DFT results

According to WC, hexagonal diamond Si in P63/mmc (remark: without LO-TO splitting) has a maximum zone-center phonon frequency (no LO-TO splitting) of 512 cm⁻¹. Experimentally, it has a highest zone-centre phonon of 516 cm⁻¹ (4-layer polytype, powder, Raman at room temperature).
At the r2SCAN level, orthorhombic niobium tungsten carbide NbWC in Pmn21 (at the lattice parameters of VWC) shows a N(E) within ~0.2 eV of EF of 0.359 states/eV per atom, a direction-averaged Drude plasma frequency of 5.819 eV and a direction-averaged ρλ of 9.984 10⁻¹⁶ Ω m².
According to PBEsol, rhombohedral LaAlO3 in R-3c (ε_biax = +1% in the (0001) plane, all other strains zero) has a calculated energy gap of 4.01 eV. As measured, unstrained LaAlO3 (R-3c) has a band gap of 5.6 eV (single crystal, optical measurement).
At the MACE-MPA-0 (machine-learned potential) level, hexagonal niobium titanium nitride NbTiN2 in P-6m2 shows a heat of formation of -1.43 eV per atom.